manganese(IV) oxide [P42nm], at 8 GPa
functional: r2SCAN+rVV10
hole mass (harmonic mean over directions): 1.668 m_e
largest spin moment on one atom: 2.665 μB
expt.: MnO2 (P42/mnm) at ambient pressure: ordered moment = 2.34 μB (for Mn)

In3AlP2As2 [Pmm2], +1.5% biaxial strain in the (001) plane
functional: PBE
longest distance from In to its first shell of neighbours: 2.661 Å
strain normal to the (001) plane: -1.576 %

In3NPAs [P3m1]
functional: PET-OMat-S (machine-learned potential)
remark: without LO-TO splitting
highest zone-center phonon frequency: 470 cm⁻¹

ordered Al0.5Ga0.5P [P3m1], -1% biaxial strain in the (0001) plane
functional: PBE+D4
hole mass (harmonic mean over directions): 0.315 m_e

Bi4S3Te3 [C2/m]
functional: PBE+D3(BJ)
remark: doubtful: the result may have an error that comes from the set-up or the analysis
mean distance from the Bi site to its first shell of neighbours: 2.932 Å

Ir3Co7 [P3m1], +0.5% biaxial strain in the (0001) plane
functional: PBEsol
net magnetic moment: 1.1 μB per atom

ordered Hf0.5Zr0.25Ti0.25O2 [Pm]
functional: PET-MAD-S 1.6 (machine-learned potential)
volume: 11 Å³ per atom

AlAu3Th2 [P-6m2]
functional: r²SCAN
density: 13.11 g/cm³
mean distance to the nearest neighbour: 2.882 Å
lattice constant a: 4.723 Å
lattice constant c: 7.096 Å
mean distance from the Al site to its 3 nearest neighbours: 2.727 Å